Calculated properties

At the DFT-r2SCAN level, CuAuSn intermetallic (space group I4/mmm) shows a lattice constant a of 4.121 Å, a lattice constant c of 12.78 Å, a density of 11.60 g/cm³ and a mean distance to the nearest neighbour of 2.684 Å.
At the DFT-r2SCAN level, CuSc2O (space group R3m) (-3% biaxial strain in the (0001) plane) shows a lattice constant a of 3.072 Å, a lattice constant c of 20.56 Å, a density of 5.024 g/cm³, a mean distance to the nearest neighbour of 2.346 Å, a shortest distance from Sc to its first shell of neighbours of 2.203 Å and a longest distance from Sc to its first shell of neighbours of 2.269 Å.
According to DFT-PBEsol, Ti2PdZn (space group I4/mmm) has a lattice constant a of 3.835 Å, a lattice constant c of 8.073 Å, a density of 7.485 g/cm³ and a mean distance to the nearest neighbour of 2.711 Å.
According to HSE06+D3, β-GaSe has a lattice constant a of 3.758 Å, a lattice constant c of 16.38 Å, a density of 4.932 g/cm³, a mean distance to the nearest neighbour of 2.453 Å, a shortest distance from Ga to its first shell of neighbours of 2.448 Å and a longest distance from Ga to its first shell of neighbours of 2.457 Å. When it is measured, a = 3.759, c = 16.04 Å (β) and the density is 5.03 g/cm³ (hexagonal).
According to DFT-r2SCAN, beryllium zinc telluride (BeZnTe2) (space group P-4m2) (+1.5% [001] uniaxial strain) has a lattice constant a of 4.132 Å, a lattice constant c of 6.015 Å, a density of 5.328 g/cm³, a mean distance to the nearest neighbour of 2.522 Å, a shortest distance from Te to its first shell of neighbours of 2.486 Å and a longest distance from Te to its first shell of neighbours of 2.629 Å.
According to DFT-PBEsol, Ta3Hg intermetallic (space group Pm-3n) has a lattice constant a of 5.233 Å, a density of 17.23 g/cm³ and a mean distance to the nearest neighbour of 2.694 Å.
At the DFT-r2SCAN level, silver copper iodide (AgCu2I4) (space group P-42m) (-2.4% isotropic strain within the (001) plane) shows a lattice constant a of 5.843 Å, a lattice constant c of 6.587 Å, a density of 5.483 g/cm³, a mean distance to the nearest neighbour of 2.611 Å, a shortest distance from Ag to its first shell of neighbours of 2.793 Å and a longest distance from Ag to its first shell of neighbours of 2.793 Å.
According to DFT-PBEsol, Ga4As3Bi (space group Amm2) has a lattice constant a of 4.112 Å, a lattice constant b of 8.252 Å, a lattice constant c of 11.69 Å, a density of 5.966 g/cm³ and a mean distance to the nearest neighbour of 2.487 Å.
According to DFT-r2SCAN, Sn2MnTe4 (space group C2/m) has a lattice constant a of 15.37 Å, a lattice constant b of 4.165 Å, a lattice constant c of 7.441 Å, a density of 6.171 g/cm³, a mean distance to the nearest neighbour of 2.888 Å and a β of the conventional cell of 114.9 °.
At the DFT-r2SCAN level, ordered Hg0.5Cd0.5Se (space group R3m) shows a lattice constant a of 4.358 Å, a lattice constant c of 42.61 Å, a density of 6.694 g/cm³ and a mean distance to the nearest neighbour of 2.664 Å.
At the DFT-r2SCAN level, SnGeSiO6 (space group P312) (-3% isotropic strain within the (0001) plane) shows a lattice constant a of 4.619 Å, a lattice constant c of 4.506 Å, a density of 6.291 g/cm³, a mean distance to the nearest neighbour of 1.803 Å, a shortest distance from Sn to its first shell of neighbours of 2.061 Å and a longest distance from Sn to its first shell of neighbours of 2.061 Å.
According to DFT-r2SCAN, Ga4AsBi3 (space group P-43m) has a lattice constant a of 6.181 Å, a density of 6.896 g/cm³ and a mean distance to the nearest neighbour of 2.607 Å.
At the DFT-HSE06 level, yttrium phosphide (YP5) (space group P2_1/m) (-0.8% [010] uniaxial strain) shows a lattice constant a of 4.961 Å, a lattice constant b of 9.310 Å, a lattice constant c of 5.351 Å, a density of 3.349 g/cm³, a mean distance to the nearest neighbour of 2.292 Å and a shortest distance from Y to its first shell of neighbours of 2.931 Å.
At the DFT-r2SCAN level, 4H-SiC (space group P6_3mc) (+2.4% [11-20] uniaxial strain) shows a lattice constant a of 3.084 Å, a lattice constant c of 10.06 Å, a density of 3.170 g/cm³, a mean distance to the nearest neighbour of 1.886 Å, a shortest distance from Si to its first shell of neighbours of 1.885 Å and a longest distance from Si to its first shell of neighbours of 1.906 Å. Experiment gives unstrained SiC (4H, P63mc) a = 3.08 Å (may contain about 1 at% Al, X-ray diffraction) and a density of 3.21 g/cm³.
According to HSE06+D3, HBr phase III (at 1.5 gigapascals) has a lattice constant a of 6.017 Å, a lattice constant b of 5.053 Å, a lattice constant c of 5.331 Å, a density of 3.316 g/cm³, a mean distance to the nearest neighbour of 1.445 Å and a shortest distance from H to its first shell of neighbours of 1.445 Å. In the lab, HBr (Cmc21) shows a = 6.12, b = 5.44, c = 5.614 Å (diffraction, on the paper's own axes). In the lab, HBr (cubic, Fm-3m) at ambient pressure shows a density of 2.78 g/cm³ (100 K).
At the DFT-PBEsol level, RuPt3 intermetallic (space group P4/mmm) shows a lattice constant a of 2.738 Å, a lattice constant c of 7.779 Å, a density of 19.54 g/cm³ and a mean distance to the nearest neighbour of 2.695 Å.
According to DFT-r2SCAN, Cs2Rb2AuBr3 (space group Cmmm) has a lattice constant a of 10.08 Å, a lattice constant b of 14.33 Å, a lattice constant c of 5.030 Å, a density of 3.991 g/cm³, a mean distance to the nearest neighbour of 3.553 Å and a mean distance from Br to its 6 nearest neighbours of 3.567 Å.
At the DFT-r2SCAN level, ordered Ga1.5Al0.5NP (space group Cmm2) shows a lattice constant a of 7.018 Å, a lattice constant b of 7.056 Å, a lattice constant c of 4.940 Å, a density of 4.427 g/cm³ and a mean distance to the nearest neighbour of 2.073 Å.
According to DFT-r2SCAN, ZrTi2N3 (space group P4/mmm) has a lattice constant a of 3.099 Å, a lattice constant c of 13.10 Å, a density of 6.042 g/cm³ and a mean distance to the nearest neighbour of 2.126 Å.
According to DFT-r2SCAN, cubic BaSi2 has a lattice constant a of 6.736 Å, a density of 4.205 g/cm³, a mean distance to the nearest neighbour of 2.765 Å and a mean distance from Ba to its 8 nearest neighbours of 3.400 Å. Experiment gives it a = 6.715 Å. Experiment gives BaSi2 (orthorhombic BaSi2 type, Pnma) a density of 3.54 g/cm³.
At the DFT-HSE06 level, potassium copper selenide (KCuSe) (space group P6_3/mmc) shows a lattice constant a of 4.199 Å, a lattice constant b of 7.273 Å, a lattice constant c of 9.694 Å, a density of 4.075 g/cm³, a mean distance to the nearest neighbour of 2.759 Å and a mean distance from Se to its 3 nearest neighbours of 2.424 Å. In the lab, it shows a = 4.18 Å.
At the DFT-r2SCAN level, ZrScRh10 intermetallic (space group C2/m) (-0.75% [100] uniaxial strain) shows a lattice constant a of 7.664 Å, a lattice constant b of 7.732 Å, a lattice constant c of 6.212 Å, a density of 11.05 g/cm³, a mean distance to the nearest neighbour of 2.687 Å and a shortest distance from Zr to its first shell of neighbours of 2.722 Å.
According to DFT-r2SCAN, molybdenum phosphide (Mo2P3) (space group P-6m2) (+0.75% isotropic strain within the (0001) plane) has a lattice constant a of 3.336 Å, a lattice constant c of 8.169 Å, a density of 6.008 g/cm³, a mean distance to the nearest neighbour of 2.327 Å, a shortest distance from Mo to its first shell of neighbours of 2.408 Å and a longest distance from Mo to its first shell of neighbours of 2.473 Å.
According to DFT-r2SCAN, AuAg3In2 intermetallic (space group Amm2) has a lattice constant a of 4.295 Å, a lattice constant b of 4.271 Å, a lattice constant c of 12.40 Å, a density of 10.96 g/cm³ and a mean distance to the nearest neighbour of 2.907 Å.
At the DFT-r2SCAN level, Sc6TeO12 (space group R-3) shows a lattice constant a of 9.253 Å, a lattice constant c of 8.735 Å, a density of 4.533 g/cm³ and a mean distance to the nearest neighbour of 1.996 Å. Experiment gives Sc6TeO12 (R-3) a = 9.245, c = 8.734 Å (rhombohedral, 298 K, powder XRD).
At the DFT-r2SCAN level, Tl3InP2Bi2 (space group C2) shows a lattice constant a of 14.23 Å, a lattice constant b of 6.472 Å, a lattice constant c of 6.452 Å, a density of 7.562 g/cm³, a mean distance to the nearest neighbour of 2.691 Å and a β of the conventional cell of 116.8 °.
According to DFT-r2SCAN, ordered Sn0.2Ge0.8 (space group R3m) (-0.8% [0001] uniaxial strain) has a lattice constant a of 4.154 Å, a lattice constant c of 50.42 Å, a density of 5.412 g/cm³, a mean distance to the nearest neighbour of 2.497 Å, a shortest distance from Sn to its first shell of neighbours of 2.582 Å and a longest distance from Sn to its first shell of neighbours of 2.640 Å.
According to DFT-r2SCAN, chalcopyrite-type CuPN2 (+0.75% [110] uniaxial strain) has a lattice constant a of 4.476 Å, a lattice constant c of 7.644 Å, a density of 5.315 g/cm³, a mean distance to the nearest neighbour of 1.757 Å, a shortest distance from P to its first shell of neighbours of 1.643 Å and a longest distance from P to its first shell of neighbours of 1.645 Å. Experiment gives unstrained CuPN2 (I-42d) a = 4.503, c = 7.616 Å (powder X-ray diffraction).
According to DFT-r2SCAN, barium iron rhodium phosphide (BaFeRhP2) (space group I-4m2) has a lattice constant a of 3.874 Å, a lattice constant c of 12.59 Å, a density of 6.290 g/cm³, a mean distance to the nearest neighbour of 2.489 Å and a mean distance from Ba to its 22 nearest neighbours of 3.669 Å.
At the DFT-r2SCAN level, titanium cobalt silicide (TiCoSi) (space group P-62m) shows a lattice constant a of 5.972 Å, a lattice constant c of 3.703 Å, a density of 5.875 g/cm³ and a mean distance to the nearest neighbour of 2.398 Å.
At the DFT-r2SCAN level, LaSi2TaO8 (space group I-4m2) shows a lattice constant a of 6.880 Å, a lattice constant c of 5.985 Å, a density of 5.910 g/cm³ and a mean distance to the nearest neighbour of 1.739 Å.
According to DFT-r2SCAN, ordered AlP0.5As0.25Sb0.25 (space group Amm2) (+1.5% isotropic strain within the (001) plane) has a lattice constant a of 4.088 Å, a lattice constant b of 8.182 Å, a lattice constant c of 11.24 Å, a density of 3.238 g/cm³, a mean distance to the nearest neighbour of 2.443 Å and a shortest distance from P to its first shell of neighbours of 2.392 Å.